Simulation summary

tetragonal ZnS (zinc monosulfide) in I4/m, tetragonal by PBEsol (remark: without LO-TO splitting) => highest-frequency Γ mode without LO–TO splitting 389 cm-1 [measured: ZnS (F-43m): highest zone-centre phonon 278 cm⁻¹ (at 16 K, by Raman scattering)]
Ag4Se3 in I41/amd by HSE06 => E_form -0.01 eV atom⁻¹
trigonal GaY3Zn2 in P-3m1, trigonal by BEEF-vdW => E_form -0.47 eV atom⁻¹
CsRb3Se2 in P-4m2 by PBEsol => calculated band gap 1.70 eV
orthorhombic ordered Sc0.4Ga0.4In0.2N in Immm, orthorhombic by r2SCAN => E_form -0.86 eV atom⁻¹
orthorhombic Si6TaTiV in Fmm2, orthorhombic by PET-OMAD-S (machine-learned potential) => Voigt–Reuss–Hill shear modulus 75.76 GPa, E_VRH 196.0 GPa, Poisson's ratio (Voigt–Reuss–Hill average) 0.293, isotropic aggregate V_P 6.542 km s⁻¹, shear sound speed (polycrystalline) 3.538 km s⁻¹, Debye temperature (elastic) 491.7 K
Co2SbAsTe2 in P21 by r2SCAN+rVV10 => E_form -0.18 eV atom⁻¹
cubic AlO6Sr2Zr in Fm-3m, cubic by HSE12+SOC => V/N 12.3 Å³/atom
zinc-blende InP in F-43m by r2SCAN => lattice parameter along the a axis 5.907 Å, D_calc 4.699 g/cm3, mean nearest-neighbor separation 2.558 Å, mean separation ⟨d⟩ between phosphorus and its 4 closest neighbors 2.558 Å [measured: a = 5.869 Å (cubic), density 4.81 g/cm³ (cubic, 300 K)]
monoclinic Pb4SnTe5 in C2/m, monoclinic by HSE06 => E_form -0.43 eV atom⁻¹
CaHgIn2F10 in P-1 by HSE06 => calculated band gap 4.59 eV
BaAg2InSn in I-4m2 by SCAN+rVV10 => V/N 26.2 Å³/atom
orthorhombic Mo4NbSi in Amm2, orthorhombic by HISS => lowest Γ-point phonon frequency excluding acoustic modes (imaginary reported as negative) 121.5 cm-1
NbWRuC3 in Cm by r2SCAN+SOC => mean density of states in a window of roughly ±0.2 eV centred on E_F 0.284 states/eV per atom
hexagonal CuScSn in P6_3mc, hexagonal by PBEsol (remark: without LO-TO splitting) => highest-frequency Γ mode without LO–TO splitting 253 cm-1
rhombohedral HgS3Zn2 in R3m, rhombohedral by mTASK => electron band mass 0.22 m₀
monoclinic ordered ZnS0.25Se0.25Te0.5 in Cm, monoclinic by HSE06 => lattice parameter along the a axis 13.75 Å, unit cell dimension b 4.145 Å, c 7.180 Å, D_calc 5.175 g/cm3, mean nearest-neighbor separation 2.459 Å, β (conventional cell) 100.0 degrees
rhombohedral LaNaSe2 in R-3m, rhombohedral by MS2 => hole effective mass m_h* harmonically averaged over directions 1.229 m₀
orthorhombic Ge5Pb3 in Pmm2, orthorhombic, on the lattice of Sn3Ge5 by SCAN => mean density of states in a window of roughly ±0.2 eV centred on E_F 0.135 states/eV per atom
tetragonal As2CuSn in I-42d, tetragonal by PBEsol => elastic stiffness constant C33 85.49 GPa, elastic stiffness constant C44 19.73 GPa, ω_max(Γ) of the simulation cell 247.2 cm-1, Poisson's ratio (Voigt–Reuss–Hill average) 0.410
monoclinic ZnMoO4 (zinc molybdenum oxide) in P2_1/c, monoclinic, -1% biaxial strain in the (001) plane by r2SCAN => maximum distance from Mo to its first-shell neighbors 1.761 Å, strain perpendicular to the (001) plane 1.105 %
cubic Fe7Pd in Im-3m, cubic by r2SCAN => total magnetic moment per atom 2.47 μB per atom
ScNi5Al4 in P4/mmm by r2SCAN+rVV10 => E_form -0.62 eV atom⁻¹
rhombohedral Al2MgSe4 in R-3m, rhombohedral by DD-RSH-CAM => calculated lowest direct band-gap energy E_dir 2.498 eV